Simulation summary

crystal	space group	case	functional	remark	computed smallest direct gap [eV]	measured
Ti2Te3	C2/m	(100) surface, 6.0 Å film	HISS	-	0.749	-
rubidium hexabromotellurate(IV) (Rb$_2$TeBr$_6$)	I4/m	(101) surface plane, film thickness 12.4 Å	HSE	-	3.044	-
MgPb$_4$S$_2$Se$_3$(11$\bar{2}$0) surface	R3m	film thickness 4.2 Å	HISS+SOC	doubtful: the cells may differ in a second way, such as a distortion that only some of them made, so their differences needn't come from the stated change	2.538	-
bismuth orthovanadate (BiVO$_4$)	Pbcn	(010) surface plane, film thickness 17.8 Å	rMS-RPBEl	-	2.899	-
LiMgN	F-43m	(110) surface, 5.3 Å film	HSE	-	2.027	bulk LiMgN (alloy, Fm-3m): band gap = 3.2 eV (photoacoustic spectroscopy)
In$_2$GaAsSb$_2$(100) surface	I$\bar{4}$m2	film thickness 8.8 Å	HSE	-	1.183	-
Ge3Si	Pmc21	(010) surface, 20.6 Å film, hydrogen-capped	DFT-LDA	-	0.433	-
K$_2$PdS$_2$	Immm	-	SCAN+rVV10	-	1.877	-